Calculated properties

## Na6MgSeS3 (space group Pmn21)
DFT-r2SCAN results
atomic volume: 24 Å³/atom

## ZnGeN2 (space group I-42d)
DFT-r2SCAN results
atomic volume: 11 Å³/atom
measured: ZnGeN2 (Pna21): volume = 11.40 Å³/atom (diffraction)

## TcO3 (space group Pmmm)
DFT-r2SCAN results
atomic volume: 14 Å³/atom

## Cs₂VTe₃ (space group No. 12)
r2SCAN+rVV10 results
atomic volume: 44 Å³/atom

## BaLu₂S₂I₄ (space group No. 12)
DFT-PBE results
atomic volume: 39 Å³/atom

## PbF₄ (space group No. 139)
r2SCANh results
atomic volume: 15 Å³/atom
measured: volume = 14.48 Å³/atom (diffraction)

## Sr₂Fe₃O₃S₂ (space group No. 55)
DFT-r2SCAN results
atomic volume: 15 Å³/atom

## ZrTi (space group No. 187)
DFT-r2SCAN results
atomic volume: 20 Å³/atom